Computed values

ordered Ta0.5Nb0.5Te4 (P422) by GGA-PBEsol → volume 28.8 Å³ per atom
SrAgAs (P63/mmc), neutral Ag vacancy, 24-atom cell, from the pure elements by DFT-LDA → formation energy 0.48 eV
Ga5PAs4 (R3m) by r²SCAN → theoretical smallest direct gap 0.811 eV; vs measured: Ga5PAs4 (alloy, F-43m): band gap 1.62 eV (300 K)
NiWO4 (nickel tungsten oxide) (P2/c), (001) surface, 9.8 Å film by GGA-PBEsol → electron affinity 6.01 eV
AsGa3In3Sb5 (Cm) by GGA-PBEsol → density 5.621 g/cm³, mean distance to the nearest neighbour 2.615 Å, lattice constant a 7.640 Å, lattice constant b 13.25 Å, lattice constant c 7.656 Å, β of the conventional cell 109.4 °
BiSbSeTe2, ultrathin sheet by HSE → theoretical widest gap near the Fermi level 1.113 eV, theoretical gap between filled and empty levels 1.113 eV
InTe (indium telluride) (I4/mcm), (101) surface, 10.8 Å film by PET-OMAD-S (machine-learned potential) → surface energy 0.41 J/m²
α-OSn, ultrathin sheet, 2 layers by DFT-LDA → electron affinity 3.71 eV; vs measured: OSn (P4/nmm): electron affinity 3.8 eV (printed film about 4 nm thick, UPS)
CuPt-ordered Ga0.5Al0.5As(11-20) surface, 14.0 Å film by PBE+D3(BJ) → theoretical band gap 0.78 eV
Cu2Sb (P4/nmm), neutral Cu-on-Sb antisite, 24-atom cell, Sb-rich by PBE+D3(BJ) (remark: doubtful: it includes the strain energy of another functional's geometry) → formation energy 1.29 eV
Ag-In compound Ag3In4 (Amm2) by r²SCAN → density of states within about 0.4 eV of the Fermi level 0.331 states/eV per atom
ZrN (zirconium nitride), (10-10)-oriented slab, about 8 Å thick, with P for the outermost N by GGA-PBEsol → density of states within about 0.2 eV of the Fermi level 0.469 states/eV per atom
TiNbSi4 (titanium niobium silicide) (Pmma), (100) surface, 7.1 Å film by r²SCAN (remark: doubtful: it includes the strain energy of another functional's geometry) → surface energy 1.55 J/m²
BaClH(100) surface (P4/nmm), 11.1 Å film by rSCAN → ionization energy 4.99 eV
2H-CSi, substitutional Sb on the Si site, 1 in 18 by GFN1-xTB (tight binding) → theoretical widest gap near the Fermi level 1.872 eV, theoretical gap between filled and empty levels 0.000 eV; vs measured: undoped CSi (2H, P63mc): band gap 3.2 eV
Cd2AsI (R3m) by PET-OMat-S (machine-learned potential) → lowest optical phonon at the zone centre (negative if imaginary) 31.38 cm⁻¹
MoVS2Te2 (P3m1), neutral Mo-on-V antisite, 24-atom cell by DFT-LDA (remark: doubtful) → density of states within about 0.4 eV of the Fermi level 0.371 states/eV per atom, spin polarisation near the Fermi level -12.85 %
C40 TaSi2 (P6422), (0001) surface, 10.9 Å film by PW91 → density of states within about 0.2 eV of the Fermi level 0.708 states/eV per atom
BaMgGe (barium magnesium germanide), (100)-oriented slab, about 12 Å thick, with In for the outermost Mg by GGA-PBE → density of states within about 0.2 eV of the Fermi level 0.372 states/eV per atom
CuAg3Br4 (copper silver bromide) (P-43m) by GFN1-xTB (tight binding) → electron effective mass 0.60 electron masses
KNbO3 (potassium niobium oxide) (Amm2), neutral vacancy on the K sublattice, 30-atom cell by GGA-PBE → mean outward shift of the defect site's first shell of neighbours 0.024 Å, largest shift of a host atom 0.051 Å
zinc-blende MgSe (F-43m), (110) surface, 8.4 Å film by GGA-PBEsol → mean distance to the nearest neighbour 2.517 Å, distance between the film's outermost nuclei 6.632 Å, shortest distance between two atoms 2.501 Å
VNiSi (F-43m) by r²SCAN → magnetic moment 0.33 μB per atom
KYS2 (potassium yttrium sulfide) (R-3m), substitutional P on the S site, 1 in 26 by r²SCAN → net spin moment of the cell 1 μB, largest spin moment on one atom 0.448 μB